We ran GGA-PBEsol on HfFe$_6$Ge$_6$ in P6/mmm ((10$\bar{1}$0)-plane biaxial strain: -0.8%) and found that its lattice constant c is 7.888 Å, its density is 9.377 g/cm³, its mean distance to the nearest neighbour is 2.463 Å, its shortest distance from Ge to its first shell of neighbours is 2.427 Å, its longest distance from Ge to its first shell of neighbours is 2.693 Å and its strain normal to the (10-10) plane is 0.634 %. As measured, unstrained HfFe6Ge6 (P6/mmm) has a = 5.045, c = 8.032 Å (X-ray diffraction).

When Mn$_2$Co$_2$Al$_7$ in C2/m ((001) plane strained biaxially by +2%, remaining dimensions unchanged) is calculated with r²SCAN, the mean distance to the nearest neighbour is 2.473 Å, the shortest distance from Al to its first shell of neighbours is 2.451 Å and the longest distance from Al to its first shell of neighbours is 2.950 Å.

When KNaSr$_2$Cl$_6$ in R3 ((10$\bar{1}$0)-plane biaxial strain: -0.8%) is calculated with HSE, the calculated band gap is 6.67 eV.

When LaNiGa3 in I4mm (+1.5% uniaxial strain along [001]) is calculated with HSE, the density of states within about 0.2 eV of the Fermi level is 0.344 states/eV per atom.

We ran MS-B86bl on Lu$_4$AsTe$_3$ in Cmmm and found that its calculated band gap is 0.00 eV.

When CoAgSb$_6$ in R$\bar{3}$ is calculated with HSE, the formation energy is 0.15 eV per atom.

We ran HSE on CdZnTe$_2$ in P$\bar{4}$m2 ([110] axis strained uniaxially by +1%) and found that its calculated band gap is 1.72 eV.

When B1 gallium nitride is calculated with r²SCAN, the calculated band gap is 1.10 eV. In experiments on GaN (2H, P63mc), the band gap is 3.4 eV.

When MnAsSiO in Pmma is calculated with MS-B86bl (remark: not the ground state; doubtful: it includes the strain energy of another functional's geometry), the formation energy is -0.42 eV per atom.

When β-tin selenide in Cmcm ([001] axis strained uniaxially by -1%) is calculated with r2SCAN+rVV10 (remark: doubtful: the gap is so narrow that the bands may be inverted), the mean electron effective mass is 0.19 electron masses.

We ran GAM on FePtPd$_3$Ni$_3$ in Pmm2 and found that its net magnetic moment is 0.84 μB per atom.

We ran r²SCAN on MgZnBiSbN$_4$ in Pc ((001)-plane biaxial strain: +1%) and found that its median energy of the optical transitions is 4.766 eV, its energy relative to the unstrained cell is 0.549 meV/atom and its mean in-plane stress, positive in tension is 0.720 GPa.

We ran r2SCAN+rVV10 on C$_2$H$_{12}$F$_6$N$_6$Ti in C2/m and found that its formation energy is -1.24 eV per atom.

When TiIr$_2$ in Cmmm is calculated with optB88-vdW, the calculated band gap is 0.00 eV.

When Ta$_7$Co in Pm$\bar{3}$ ((001)-plane biaxial strain: -0.75%) is calculated with r²SCAN, the density of states within about 0.2 eV of the Fermi level is 0.910 states/eV per atom, the energy relative to the unstrained cell is 2.220 meV/atom and the mean in-plane stress, positive in tension is -2.807 GPa.

We ran GGA-PBEsol on Mn$_3$Co$_4$Si in P4/mmm and found that its volume is 11.0 Å³ per atom.

We ran BEEF-vdW on ScZrRuIn in P4mm and found that its formation energy is -0.51 eV per atom.

We ran GGA-PBEsol on HfTiO$_4$ (hafnium titanate) in P4/nmm and found that its calculated band gap is 1.26 eV. In experiments on HfTiO4 (orthorhombic, Pbcn), the optical gap is 3.42 eV (film, annealed, indirect allowed transition, XPS Hf:Ti 0.38:0.62, optical absorption).

We ran DFT-LDA on NbW2B6 in R-3m and found that its density of states within about 0.2 eV of the Fermi level is 0.325 states/eV per atom.

When C$_4$H$_6$I$_2$N$_2$Zn in Cmcm (pressurized to 1 GPa) is calculated with DFT-LDA, the volume is 14.5 Å³ per atom. Experimentally, C4H6I2N2Zn (Cmcm) at ambient pressure has a volume of 17.37 Å³/atom (220 K, diffraction).

We ran EAM (force field) on TiNi2Al in Fm-3m and found that its volume is 13.9 Å³ per atom.

We ran r²SCAN on FeCoPt4Ni4 in P4mm and found that its density of states within about 0.2 eV of the Fermi level is 0.840 states/eV per atom, its spin polarisation near the Fermi level is -62.06 % and its largest spin moment on one atom is 3.178 μB.

We ran r2SCAN+D3(BJ) on SbS$_2$ in C2/m (input structure in space group C2/m) and found that its volume is 23.8 Å³ per atom.

When BaLa$_2$Nb$_2$O$_9$ in I4/mmm ([100] axis strained uniaxially by +0.5%) is calculated with HSE, the calculated smallest direct gap is 3.181 eV, the energy relative to the unstrained cell is 0.259 meV/atom and the uniaxial stress, positive in tension is 1.330 GPa.

We ran SOGGA on Mo$_2$Ni in I4/mcm ((001)-plane biaxial strain: +0.8%) and found that its volume is 13.7 Å³ per atom.

We ran PBEsol+DMFT on LiCoN in Pmn2$_1$ ((010)-plane biaxial strain: +4.5%) and found that its calculated band gap is 0.00 eV.

We ran MACE-MPA-0 (machine-learned potential) on Te2SeSO8 in Cm (-0.8% uniaxial strain along [100]) and found that its volume is 16.3 Å³ per atom.

When MgMnF$_6$ in P312 is calculated with SCAN, the largest spin moment on one atom is 2.693 μB.

We ran RPA@r2SCAN on HfSnS$_3$Te in P3m1 and found that its formation energy is -1.02 eV per atom.

We ran HSE on Mo$_2$WCo$_3$AlGe$_2$ in Pm (remark: doubtful: it includes the strain energy of another functional's geometry) and found that its formation energy is 0.18 eV per atom.

When NbWZr2S8 in P3m1 (at 0.5 GPa) is calculated with GGA-PBEsol, the density of states within about 0.4 eV of the Fermi level is 0.360 states/eV per atom.

When TiNbMo$_5$ in Fmm2 ([010] axis strained uniaxially by +0.5%) is calculated with MACE-MPA-0 (machine-learned potential), the volume is 16.2 Å³ per atom.